At the DFT (PBEsol) level, LiAsF₆ [#148] (under biaxial strain of -0.8% in the (0001) plane) (remark: doubtful: two programs disagree under PBEsol) shows a volume of 12.1 Å3/atom. At the PET-OMAD-S+D3(BJ) (machine-learned potential) level, AsTaO₄ [#65] (at 3 GPa) shows a volume of 11.7 Å3/atom. When unstrained Ba3B6Ge2O16 (P-1) is measured, the volume is 11.74 Å³/atom (293 K, diffraction). According to DFT (PBEsol), Ba3B6Ge2O16 [P-1] (+1% biaxial strain in the (001) plane) has a volume of 12.0 Å3/atom. Experiment gives Si (Fd-3m) a volume of 20.02 Å³/atom (298 K, diffraction). At the GFN1-xTB (tight binding) level, 4H-Si [P63/mmc] shows a volume of 22.0 Å3/atom. Measurements on Sb2S3 (Pnma) find a volume of 24.22 Å³/atom (128 K, diffraction). According to PET-OMat-S+D3(BJ) (machine-learned potential), Sb2S3 [C2/m] has a volume of 24.1 Å3/atom. At the PBE+U level, SrFe₂As₂O₈ [#148] shows a volume of 13.1 Å3/atom. According to MACE-MPA-0 (machine-learned potential), HfZr3O8 [P1] has a volume of 12.2 Å3/atom. At the MACE-MPA-0 (machine-learned potential) level, CoNi3Ge2Si2 [Pm] shows a volume of 12.7 Å3/atom. At the DFT-LDA level, GaB₃N₂Sb₂ [#156] shows a volume of 12.3 Å3/atom. According to PET-OMAD-S (machine-learned potential), ZrTiMo₄N₆ [#164] (under biaxial strain of +1.5% in the (0001) plane) has a volume of 10.3 Å3/atom. According to r2SCAN meta-GGA, ordered Ge₀.₈₇₅Si₀.₁₂₅ [#156] (under biaxial strain of +1% in the (0001) plane) has a volume of 22.9 Å3/atom. At the DFT (PBE) level, NaPt₄Sb₂ [#166] shows a volume of 20.4 Å3/atom. According to DFT (PBEsol), BaSrZr₂O₆ [#25] (-1.5% [010] uniaxial strain) has a volume of 14.3 Å3/atom. Measurements on unstrained Rb0.5Li0.5F (C2/c) find a volume of 15.92 Å³/atom (diffraction). At the PET-MAD-S 1.6 (machine-learned potential) level, ordered Rb₀.₅Li₀.₅F [#15] (+2% [100] uniaxial strain) shows a volume of 15.7 Å3/atom. According to MEAM (force field), MnFe₂Ni₃ [#123] (under biaxial strain of +0.8% in the (001) plane) has a volume of 11.7 Å3/atom. At the GFN1-xTB (tight binding) level, Ga₃P₂As [#119] shows a volume of 23.0 Å3/atom.